Simulation summary

Crystal, Symmetry, Case, Method, Remark, Result, experiment
Tl₂NiV₃O₈, R-3m, -, PBE+U, -, maximum spin magnetic moment on a single atom 1.880 μB, -
YFe₄Cu₃O₁₂, Im-3, ↑↑ spin arrangement, HSE03, -, maximum spin magnetic moment on a single atom 1.071 μB, -
FeGa₂S₄, P-3m1, "AFM, alternating (0001) planes", SOGGA11, -, maximum spin magnetic moment on a single atom 3.311 μB, -
C₆H₁₄Cl₄CoSb₂, P2₁/c, -, B1WC, -, maximum spin magnetic moment on a single atom 2.567 μB, -
La₂Fe₂O₃S₂, I4/mmm, "AFM, alternating (101) planes", MVS, -, maximum spin magnetic moment on a single atom 3.454 μB, "La2Fe2O3S2 (anti-Sr2MnO2Mn2Sb2 type, tetragonal, I4/mmm): ordered moment 3.3 μB (for Fe, 1.8 K, neutron powder diffraction)"
NpCl₃, P6₃/m, -, DFT-PBEsol, -, maximum spin magnetic moment on a single atom 3.929 μB, -
CaV2O4, Fd-3m, -, MN15, -, maximum spin magnetic moment on a single atom 1.899 μB, "CaV2O4 (monoclinic distorted CaFe2O4-type, P21/c): ordered moment 0.97 μB (single crystal, for V, 6 K, single-crystal neutron diffraction)"
CsCuF₃, P4/mbm, -, TASK, -, maximum spin magnetic moment on a single atom 0.015 μB, -
CeBr₃, P6₃/m, -, Hartree-Fock, -, maximum spin magnetic moment on a single atom 0.988 μB, -
VPd5Te, P4/mmm, +0.75% uniaxial strain along [001], DFT-HSE06, -, maximum spin magnetic moment on a single atom 1.940 μB, -
VSe, Cmcm, "ε_[010] = +1.5%, uniaxial", DFT-HSE06, -, maximum spin magnetic moment on a single atom 2.513 μB, -
Na₂US₃, C2/m, -, DFT-HSE06, -, maximum spin magnetic moment on a single atom 2.022 μB, -
CuSiF₆, P-1, -, DFT-PBEsol, -, maximum spin magnetic moment on a single atom 0.750 μB, -
CaMnF6, R-3, -, r2SCAN+SOC, -, maximum spin magnetic moment on a single atom 2.767 μB; maximum on-site orbital magnetic moment (absolute value) 0.018 μB, -
Ba₂Fe₁₃O₂₂, Cmce, -, DFT-HSE06, -, maximum spin magnetic moment on a single atom 4.174 μB, -
VAu₂, Cmcm, "(010) biaxial strain, ε∥ = +3.6%, ε⊥ = 0", DFT-HSE06, doubtful: the result may have an error that comes from the set-up or the analysis, maximum spin magnetic moment on a single atom 2.593 μB, -
K2CaMn2Te4, Cm, -, DFT-PBEsol, -, maximum spin magnetic moment on a single atom 3.900 μB, -
CuMnS₂, P6₃/mmc, constrained to the CuCoS₂ lattice, DFT-HSE06, -, maximum spin magnetic moment on a single atom 2.083 μB, -
Cs2LiCrH6, P-3m1, -, CAM-B3LYP, -, maximum spin magnetic moment on a single atom 2.963 μB, -
trirutile Ta₂VO₆, -, (100)-plane biaxial strain: -1%, DFT-PBEsol, not the ground state, maximum spin magnetic moment on a single atom 2.103 μB; elastic strain energy 1.680 meV per atom; mean in-plane normal stress in the tension-positive convention -2.264 GPa, -
LaCoAs, I4₁md, constrained to the LaPtAs lattice, DFT-HSE06, -, maximum spin magnetic moment on a single atom 1.752 μB, -
NaSr₂Fe₂N₃, C2/c, -, DFT-PBEsol, -, maximum spin magnetic moment on a single atom 1.876 μB, -
MnC2N2S2, C2/m, spins parallel, PBEsol+SOC, -, maximum spin magnetic moment on a single atom 4.289 μB; maximum on-site orbital magnetic moment (absolute value) 0.001 μB, "MnC2N2S2 (C2/m): ordered moment 4.02 μB (for Mn, 1.5 K, neutron powder diffraction)"
ordered CrSCl₀.₅I₀.₅, Pmm2, -, SCAN+rVV10, -, maximum spin magnetic moment on a single atom 3.003 μB, -